DFT results

[PBEsol+SOC] L12 VPt3: magnetic moment = 0.3 Bohr magnetons per atom [experiment: saturation moment per atom 0.0253 μB (Cu3Au type, atomically ordered)]
[optPBE-vdW] Co2FeSi (Fm-3m), +1.8% shear strain between [001] and [110]: magnetic moment = 1.3 Bohr magnetons per atom [experiment: unstrained Co2FeSi (full Heusler L21, Fm-3m): saturation moment per atom 1.488 μB]
[optB88-vdW+SOC] UCoGa (P-62m), +2.4% biaxial strain in the (0001) plane: magnetic moment = 0.3 Bohr magnetons per atom [experiment: unstrained UCoGa (P-62m): saturation moment per atom 0.1867 μB (1.8 K, spontaneous magnetisation along c)]
[TASK] GdAlH6 (R-3m), at the lattice parameters of PrAlH6: magnetic moment = 0.9 Bohr magnetons per atom
[r2SCAN+rVV10] CoMn3 (P4/nmm) (remark: doubtful): magnetic moment = 0.9 Bohr magnetons per atom
[DFT-PBEsol] VS (P63mc), spins up-up-down-down: magnetic moment = 0.0 Bohr magnetons per atom
[DFT-PBEsol] Fe6IrGa (R-3m): magnetic moment = 1.8 Bohr magnetons per atom
[SOGGA11] AgTlRuF6 (F-43m): magnetic moment = 0.2 Bohr magnetons per atom
[TM] MnO4 (P2/m), ferromagnetic (010) sheets with alternating magnetization: magnetic moment = 0.0 Bohr magnetons per atom
[PBEsol+SOC] Co2Ni3 (C2/m): magnetic moment = 1.0 Bohr magnetons per atom
[rev-vdW-DF2] VCu3 (P63/mmc) (remark: not the ground state): magnetic moment = 0.4 Bohr magnetons per atom
[hybrid DFT (HSE06)] Mn2Co3Ge (P63/mmc): magnetic moment = 2.2 Bohr magnetons per atom
[DFT (LDA)] SrCo3B (Imma): magnetic moment = 0.6 Bohr magnetons per atom
[DFT (r2SCAN)] WCo4Au4 (Cm): magnetic moment = 0.8 Bohr magnetons per atom
[HISS] β-cobalt, -2% strain applied along the [001] axis: magnetic moment = 1.8 Bohr magnetons per atom [experiment: unstrained Co (fcc, Fm-3m): saturation moment per atom 1.7 μB (approximate value)]
[DFT (r2SCAN)] LiCe2RuO6 (C2/m): magnetic moment = 0.1 Bohr magnetons per atom
[OFR2] TaFeIrNi (Pmmm): magnetic moment = 0.4 Bohr magnetons per atom
[MS2] CdMnSi (P4/nmm), at the lattice parameters of MgMnSi: magnetic moment = 0.7 Bohr magnetons per atom
[hybrid DFT (HSE06)] Ag2Sb2MnSe6 (C2/m), on the lattice of Ag2Sb2MnS6: magnetic moment = 0.4 Bohr magnetons per atom
[DFT (LDA)] Ir2Co7Ni (P3m1), 10 GPa: magnetic moment = 1.1 Bohr magnetons per atom
[DFT-PBEsol] ErAlP2O8 (I-4m2): magnetic moment = 0.2 Bohr magnetons per atom
[DFT (LDA)] Cu2MnGeS4 (I-42m): magnetic moment = 0.6 Bohr magnetons per atom
[SCAN+rVV10] Fe3Tl2B2 (Cmmm): magnetic moment = 0.8 Bohr magnetons per atom
[hybrid DFT (HSE06)] Sc6IrCo5 (Cmmm), ε = +4.5% along [001], all other strain components zero: magnetic moment = 0.1 Bohr magnetons per atom
[rVV10] C6H8Cl6Cu2N4 (P-1), (001) plane strained biaxially by -0.8% (remark: not the ground state): magnetic moment = 0.1 Bohr magnetons per atom
[PBEsol+SOC] CoNi3Cu4 (P4mm): magnetic moment = 0.4 Bohr magnetons per atom
[r2SCAN+D3(BJ)] Pt2Re2Se5Te3 (P3m1) (remark: doubtful): magnetic moment = 0.1 Bohr magnetons per atom
[DFT-PBEsol] Cr2MoZn12 (I4/m): magnetic moment = 0.5 Bohr magnetons per atom
[DFT-PBEsol] Ca2CrO4 (I4/mmm): magnetic moment = 0.3 Bohr magnetons per atom
[WC] CrMn2Fe (Fm-3m) (remark: doubtful): magnetic moment = 1.0 Bohr magnetons per atom
[N12] Gd2CuO4 (I4/mmm): magnetic moment = 2.0 Bohr magnetons per atom
[AM05] CoRhPt4 (Cmmm): magnetic moment = 0.6 Bohr magnetons per atom